First-principles data

MACE-MPA-0 (machine-learned potential) predicts that HgMg6Se3Te4 in R3m has a formation energy of -0.9 eV/atom.
HSE06 predicts that SnGeSi4 in P3m1 has a formation energy of 0.1 eV/atom.
PBEsol predicts that In3P2N in I-4m2 has a formation energy of 0.0 eV/atom.
HSE06 gives Mo2ZrTi2 in R-3m (remark: doubtful: it includes the strain energy of another functional's geometry) a formation energy of 0.0 eV/atom.
rVV10 predicts that ZrHf3Se8 in P-3m1 has a formation energy of -1.3 eV/atom.
r²SCAN predicts that Ru3CdSiGe in I4/mmm has a formation energy of -0.2 eV/atom.
PET-OMat-S (machine-learned potential) gives AgIrY2C in P4/mmm a formation energy of -0.6 eV/atom.
r2SCAN+SOC gives TaNb3V4Al4 in Pmm2 a formation energy of -0.3 eV/atom.
rev-vdW-DF2 gives WPt in Pmma (remark: doubtful: it includes the strain energy of another functional's geometry) a formation energy of -0.3 eV/atom.
LDA predicts that CaAg2Se2 in P-3m1 has a formation energy of -0.8 eV/atom.
PET-MAD-S 1.6 (machine-learned potential) predicts that CsAuF6 (cesium hexafluoroaurate(V)) in R-3 has a formation energy of -1.7 eV/atom.
PBEsol gives GaNi2Mn in P4/mmm a formation energy of -0.3 eV/atom. As measured, GaNi2Mn (Fm-3m) has a formation enthalpy of -119 kJ/mol (give or take 0.04, by high-temperature direct reaction calorimetry).
vdW-DF3-opt1 predicts that Nb2Ta2CN in P-3m1 has a formation energy of -0.8 eV/atom.
LDA gives LaAuZn2Al in Imm2 (remark: doubtful: it includes the strain energy of another functional's geometry) a formation energy of -0.5 eV/atom.
SevenNet-l3i5+D3(BJ) (machine-learned potential) gives SrGeSO6 in P312 a formation energy of -1.7 eV/atom.
r²SCAN predicts that Au2KRbC4 in I4/mmm has a formation energy of 0.1 eV/atom.
PET-MAD-S 1.6 (machine-learned potential) gives MgHg2Se3 in P63mc a formation energy of -0.7 eV/atom.
WC gives HfBaN2 in P4/nmm a formation energy of -1.4 eV/atom.
LDA gives PbGa2CdAs4 in I-42m a formation energy of -0.1 eV/atom.
rev-vdW-DF2 gives PdSrSi3 in I4mm a formation energy of -0.5 eV/atom.
r2SCAN+rVV10 gives RhCu in I41/amd (remark: doubtful: it includes the strain energy of another functional's geometry) a formation energy of 0.1 eV/atom.
HSE06 predicts that TaBa2S2Se2 in I4/mmm has a formation energy of -1.8 eV/atom.
r2SCAN+D3(BJ) predicts that Mg5Cd3S6Se2 in P3m1 (remark: doubtful: it includes the strain energy of another functional's geometry) has a formation energy of -1.3 eV/atom.
HSE06 predicts that Ga2ZnLa3 in P4/mmm has a formation energy of -0.5 eV/atom.
HSE06 gives BaBe2PAs in I4mm a formation energy of -0.8 eV/atom.
PBEsol predicts that La5P4As in Immm has a formation energy of -1.6 eV/atom.
r2SCAN+SOC gives InGa2B2Bi5 in R3m a formation energy of 0.5 eV/atom.
PBEsol gives InSnCu4 in F-43m a formation energy of 0.0 eV/atom.
r2SCAN+D3(BJ)-ATM gives ZrMg2S4 in C2/m (remark: doubtful: it includes the strain energy of another functional's geometry) a formation energy of -1.7 eV/atom.
OFR2 predicts that ScSr2 in I4/mmm has a formation energy of 0.3 eV/atom.
r²SCAN gives TiPd2In in Fm-3m a formation energy of -0.6 eV/atom.
r2SCAN+rVV10 predicts that In4CuPt in I422 (remark: doubtful: it includes the strain energy of another functional's geometry) has a formation energy of -0.3 eV/atom.